* ordered InP$_{0.5}$Sb$_{0.5}$ in R3m, rhombohedral: vdW-DF average volume per atom 33.3 Å³/atom
* ScAlO3 in R32: DFT (PBEsol) average volume per atom 10.1 Å³/atom [experiment: ScAlO3 (Pnma): volume 9.30 Å³/atom (283 K, diffraction)]
* NiAg3Al3 in Cm: PET-OMat-S (machine-learned potential) average volume per atom 15.5 Å³/atom
* PdNi$_3$Ge$_2$Si$_2$ in Pm, monoclinic: DFT (PBEsol) average volume per atom 13.2 Å³/atom
* AlSb in F$\bar{4}$3m, cubic: r2SCAN meta-GGA average volume per atom 29.6 Å³/atom [experiment: volume 28.86 Å³/atom (diffraction)]
* Ba$_2$SrTi$_3$O$_9$ in Cm, monoclinic, (001)-plane biaxial strain: +1%: MACE-MPA-0+D3(BJ) (machine-learned potential) average volume per atom 13.0 Å³/atom
* CoPtNi$_6$Si$_8$ in Pm, monoclinic: DFT (PBEsol) average volume per atom 12.2 Å³/atom
* SnSi3O8 in Pmmm: rigid-ion Morse (force field) average volume per atom 9.2 Å³/atom